Computed values

Crystal, Space group, experimental value, Functional, Result
Ba2Sr6RhPt, Fm-3m, -, r²SCAN, magnetization M 0.2 μB/atom
Co1 K1 O4 Ti1, I-4, -, r²SCAN+U, in-plane (ab) electron effective mass 40 m_0
In1 Li8 O6, R-3, -, r²SCAN, In 5s orbital occupancy per atom 0.6; mean energy of the filled indium 5s states measured from the Fermi level -4.64 eV; In 5p orbital occupancy per atom 0.8; mean energy of the filled indium 5p states measured from the Fermi level -2.62 eV; O 2p orbital occupancy per atom 5.3; mean energy of the filled oxygen 2p states measured from the Fermi level -1.30 eV
C6H12O4·H2O, C2, -, r²SCAN+rVV10, CB effective mass m_e* at 20° from the a* direction 1.3 m_0; electron effective mass along [010] 4.5 m_0; electron effective mass m_e* at 20° from c 6.5 m_0
Ag1 Cu7, C2/m, -, r²SCAN, "mean ε2 over 800–2500 nm (interband only, no Drude term) 2.8"
SnSO4 (stannous sulfate), Pnma, volume = 13.87 Å³/atom (diffraction), r²SCAN+rVV10, cell volume per atom 14 Å³/atom
In8SnBi2, Immm, -, r²SCAN, reflectance (λ = 450 nm) 82 %; reflectance (λ = 550 nm) 81 %; reflectance (λ = 633 nm) 82 %; reflectance (λ = 650 nm) 82 %
Ca1 Ni9 Si3, C2/m, -, r²SCAN, EFG V_zz (Ca) -0.73 ×10²¹ V/m²; asymmetry parameter η of the Ca EFG tensor 0.40; size of the Ca NMR quadrupolar coupling C_Q 0.721 MHz; highest ν_NQR(Ca) 0.152 MHz
Ni1 Pt2, P-3m1, -, r²SCAN, Drude plasma energy ħΩ_p 6.75 eV; √⟨v_F²⟩ 7.16 ×10⁵ m/s; product of electrical resistivity ρ and carrier mean free path λ 8.10 ×10⁻¹⁶ Ω m²; plasma frequency along the direction where it is lowest 2.88 eV; plasma frequency along the direction where it is highest 8.01 eV; ρ × λ (best axis) 5.81 ×10⁻¹⁶ Ω m²
F3 Li2 Mn1 O1, P4_1, -, r²SCAN+U, EFG V_zz (Mn) -1.51 ×10²¹ V/m²; asymmetry parameter η of the Mn EFG tensor 0.26; size of the Mn NMR quadrupolar coupling C_Q 12.1 MHz; highest ν_NQR(Mn) 3.57 MHz; EFG V_zz (O) -7.32 ×10²¹ V/m²; asymmetry parameter η of the O EFG tensor 0.76
Cu1 F6 Pd1 Tl2, I4/mmm, -, r²SCAN+U, magnetization M 0.0 μB/atom
Cl8 Cs1 Ge1 Mn2, P-3, -, r²SCAN+U+rVV10, minimum Mn–Cl interatomic distance 2.29 Å; minimum Ge–Cl interatomic distance 2.47 Å; minimum Cs–Cl interatomic distance 3.67 Å
Pu1 Rb3 S6 Sc2, C2/m, -, r²SCAN+rVV10, EFG V_zz (Sc) 0.59 ×10²¹ V/m²; asymmetry parameter η of the Sc EFG tensor 0.22; size of the Sc NMR quadrupolar coupling C_Q 3.17 MHz; highest ν_NQR(Sc) 0.675 MHz
Br2 Hg3 Se2, C2/m, band gap = 2.22 eV (direct), HSE, calculated bandgap 2.3 eV
C10H10N4, P-1, -, HSE, calculated smallest valence-to-conduction band separation at the same k-point 3.78 eV; calculated energy gap including spin-orbit interaction 3.67 eV
Al1 Ga1 Ge1 Y2, Pmmn, -, r²SCAN, reflectance (λ = 450 nm) 41 %; reflectance (λ = 550 nm) 49 %; reflectance (λ = 633 nm) 52 %; reflectance (λ = 650 nm) 52 %
Bi5 Mn1 Nd3, P6_3/mcm, -, r²SCAN+rVV10, mean energy of the filled bismuth 6p states measured from the Fermi level -2.46 eV
C2 K2 N2 Re3 Se5, P2_1/c, "volume = 23.56 Å³/atom (293 K, diffraction)", r²SCAN, cell volume per atom 24 Å³/atom
Ba2 P2 Zn1, Cmc2_1, -, r²SCAN+rVV10, bulk modulus B_0 40 GPa
K3Al2As3, P21/m, -, r²SCAN+rVV10 shifted to the HSE06 gap, 589 nm index of refraction with vibration direction approximately normal to (100) 2.77; n at 589 nm along the indicatrix axis 8° from the crystallographic c axis 2.99; refractive index along the b axis at 589 nm 3.08
Cu2 O7 S2, C2/c, -, HSE, calculated bandgap 3.8 eV
Bi2 Mg1 Zr6, P-62m, -, r²SCAN, N(E_F) with SOC 0.60 per eV per atom
Mg4 Sn1, Imma, -, r²SCAN, unscreened Drude plasma energy 5.57 eV; smallest principal Drude plasma energy ħω_p 4.96 eV; energy of the lowest plasmon mode 12.02 eV; −ε′/ε″ (633 nm) 1.2; total solar absorptance of an opaque surface 19 %; T_vis of a 10 nm film 14 %
FeAl3, P42/mnm, -, r²SCAN, minimum Fe–Al interatomic distance 2.35 Å
Al1 Co6 Fe5, Immm, -, r²SCAN, "resistivity × MFP, worst axis 14.8 ×10⁻¹⁶ Ω m²; current spin polarization 94 %"
Au4 Ca1 Sr2 Zn3, P-4m2, -, r²SCAN, "width of the photon-energy range with hyperbolic dispersion 0.00 eV; mean ε2 over 800–2500 nm (interband only, no Drude term) 43"
Ca2Au4InGe3, P-4m2, -, r²SCAN, absorption cross section per unit volume of a small sphere in water from 400 to 700 nm 21 μm²/μm³; absorption cross section per unit volume of a small sphere in water from 700 to 1350 nm 6.3 μm²/μm³
In1 O6 Ra2 Zr1, Fm-3m, -, r²SCAN, magnetization 0.075 T; degree of spin polarisation at the Fermi energy -100 %
La2ScTe2S2, I4/mmm, -, r²SCAN+rVV10, real part of the dielectric function at 633 nm 9.0; imaginary dielectric function ε_2(633 nm) 1.8
O5 Pr9 Sb5, P4/n, -, r²SCAN+rVV10, real part of the dielectric function at 633 nm 12; imaginary dielectric function ε_2(633 nm) 6.1
Al1 Bi2 Fe1 O6, R3, -, r²SCAN+U, site-averaged Fe spin moment (incl. induced contributions) 5 μ_B
F1 In1 O4 Se1, C2/m, -, r²SCAN, O 2p orbital occupancy per atom 4.8; O 2p-band center vs. VBM (occupied states) -1.96 eV; F 2p orbital occupancy per atom 5.6; F 2p-band center vs. VBM (occupied states) -2.20 eV